Computed values

According to HSE, Hf4AlN2Te in P-6m2 has a calculated E_gap of 0.00 eV.
According to r²SCAN+SOC, Li3SbS4 in P-43m (+1% biaxial strain in the (001) plane, other dimensions held) has a calculated E_gap of 1.62 eV.
At the HSE level, ordered BeS0.2Te0.8 in R3m (+2% biaxial strain in the (10-10) plane) (remark: without LO-TO splitting) shows a highest Γ-point phonon frequency of 573 1/cm.
At the PET-MAD-S 1.6 (machine-learned potential) level, intermetallic MgHfPdIn in F-43m shows a frequency of the lowest Γ-point optical mode (negative values denote imaginary frequencies) of 45.38 1/cm.
At the AM05 level, zinc tin telluride (Zn2SnTe4) in P-42m shows a highest phonon frequency at q = 0 for the cell used in the calculation of 205.1 1/cm.
According to GGA-PBEsol, Ba3ZnN2O in P4/mmm has a heat of formation of -1.11 eV/atom.
At the GGA-PBEsol level, sodium lanthanum oxide in R3m shows a mean atomic volume of 16.8 Å³/atom.
According to HSEsol, zirconium carbide (Zr3C) in Immm has a frequency of the lowest Γ-point optical mode (negative values denote imaginary frequencies) of 155.0 1/cm.
According to r²SCAN, intermetallic Ti4RhPd in P4/mmm (-1% biaxial strain in the (001) plane) has a mean atomic volume of 15.5 Å³/atom.
At the r²SCAN level, Sr3Ga2As4 in C2/m (remark: doubtful: it includes the strain energy of another functional's geometry) shows a heat of formation of -0.99 eV/atom.
At the PET-OMat-S (machine-learned potential) level, Mg2GeO4 in Fd-3m (at 9 GPa) (remark: without LO-TO splitting) shows a highest Γ-point phonon frequency of 761 1/cm. Measurements on Mg2GeO4 (Fd-3m) at ambient pressure find a highest zone-centre phonon of 777 cm⁻¹ (powder, Raman).
According to N12-SX, SiGe in Pmma (at 2 GPa) has a calculated E_gap of 1.02 eV. Experiment gives Si0.5Ge0.5 (alloy, amorphous) an optical gap of 1.45 eV (film, hydrogenated a-Si,Ge:H, about 50 at.% Ge, glow discharge, Tauc plot).